First-principles data

Al2Fe2V2O9 (P2) was studied in r2SCAN meta-GGA, where its total magnetic moment per atom equals 0.0 μ_B/atom.
Within DFT (PBEsol), CoRu (P3m1) is found to have a total magnetic moment per atom of 0.5 μ_B/atom.
A freestanding sheet of CoBr2 (-1.5% biaxial strain in its plane) was studied in MS2, where its total magnetic moment per atom equals 1.0 μ_B/atom.
Ni6PtFe (Fm-3m) (+2% biaxial strain in the (111) plane, other dimensions held) was studied in DFT (PBE), where its total magnetic moment per atom equals 0.9 μ_B/atom.
LiMg6CrO8 (P4/mmm) was studied in r2SCAN meta-GGA, where its total magnetic moment per atom equals 0.2 μ_B/atom.
Within DFT-LDA, MoSb (P63/mmc) (on the lattice of CrSb) is found to have a total magnetic moment per atom of 0.0 μ_B/atom.
AgRu (P-6m2) was studied in DFT (PBEsol) (remark: doubtful), where its total magnetic moment per atom equals 0.2 μ_B/atom.
Within DFT (PBE), SnCrF6 (R-3) is found to have a total magnetic moment per atom of 0.5 μ_B/atom.
Within PBE+rVV10L, a freestanding sheet of ordered TiCl1.5Br1.5 is found to have a total magnetic moment per atom of 0.2 μ_B/atom.
FeTiO3 (Cmcm) was studied in DFT (PBE), where its total magnetic moment per atom equals 0.8 μ_B/atom.
AlB2-type CrB2 (P6/mmm) was studied in DFT (PBEsol), where its total magnetic moment per atom equals 0.2 μ_B/atom.
Within r2SCAN meta-GGA, Mn3ZnO7 (R-3) is found to have a total magnetic moment per atom of 0.8 μ_B/atom.
Within DFT (PBEsol), BiAgEu (P63/mmc) (+3% biaxial strain in the (0001) plane, other dimensions held) is found to have a total magnetic moment per atom of 2.3 μ_B/atom.
VW2AlO8 (P2/c) was studied in r2SCAN meta-GGA, where its total magnetic moment per atom equals 0.0 μ_B/atom.
Ni4Mn4Co4Cu3Fe (I4mm) (at 2.5 GPa) was studied in r2SCAN meta-GGA, where its total magnetic moment per atom equals 1.6 μ_B/atom.
A sheet of Pb2CrMoTe6 was studied in DFT (PBE), where its total magnetic moment per atom equals 0.3 μ_B/atom.
Within r2SCAN meta-GGA, GeCrO3 (P-1) is found to have a total magnetic moment per atom of 0.0 μ_B/atom.
Within DFT (PBE), SnAlPtMn (F-43m) (on the lattice of MnNiAlSn) is found to have a total magnetic moment per atom of 0.9 μ_B/atom.
ZnMnOTe (P3m1) (+2% biaxial strain in the (0001) plane, other dimensions held) was studied in DFT (PBE), where its total magnetic moment per atom equals 1.3 μ_B/atom.
Within MS2, a sheet of NiAsS3 (on the lattice of NiPS3) is found to have a total magnetic moment per atom of 0.4 μ_B/atom.
Measurements on Fe (Im-3m) find a saturation moment per atom of 2.2 μB (bcc). Within r2SCAN meta-GGA, α-Fe is found to have a total magnetic moment per atom of 2.6 μ_B/atom.
Within HSE06 hybrid DFT, a sheet of BiVBr6 (+3% uniaxial strain along a shortest lattice vector) is found to have a total magnetic moment per atom of 0.2 μ_B/atom.
PbRuSr2O6 (P4/mmm) was studied in r2SCAN meta-GGA (remark: doubtful), where its total magnetic moment per atom equals 0.3 μ_B/atom.
Ti3SrEu2O9 (P63/mmc) was studied in PBE+U, where its total magnetic moment per atom equals 0.9 μ_B/atom.
A sheet of CrCl3 was studied in PW91, where its total magnetic moment per atom equals 0.8 μ_B/atom.
Ni9Fe2Mn (P4/mmm) (+1.5% biaxial strain in the (001) plane) was studied in DFT (PBEsol), where its total magnetic moment per atom equals 1.2 μ_B/atom.
VZrS4 (P-6m2) was studied in vdW-DF (remark: doubtful), where its total magnetic moment per atom equals 0.2 μ_B/atom.
H12CuSnN2O6 (P-1) (+3% biaxial strain in the (100) plane) was studied in MS2, where its total magnetic moment per atom equals 0.0 μ_B/atom.
Within PBE+U, NbMn3RbO9 (Pmn21) is found to have a total magnetic moment per atom of 0.6 μ_B/atom.
When Ni5Gd (P6/mmm) is measured, the saturation moment per atom is 1.02 μB (CaCu5 type, 1.4 K). Within TPSS, Ni5Gd (P6/mmm) is found to have a total magnetic moment per atom of 1.4 μ_B/atom.
Experimentally, MnFe2Al (Fm-3m) has a saturation moment per atom of 0.295 μB (spontaneous magnetisation). Within DFT-LDA, Heusler MnFe2Al (Fm-3m) (remark: not the ground state) is found to have a total magnetic moment per atom of 0.5 μ_B/atom.
TiCr2Sn6 (C222) was studied in DFT (PBE) (remark: doubtful), where its total magnetic moment per atom equals 0.5 μ_B/atom.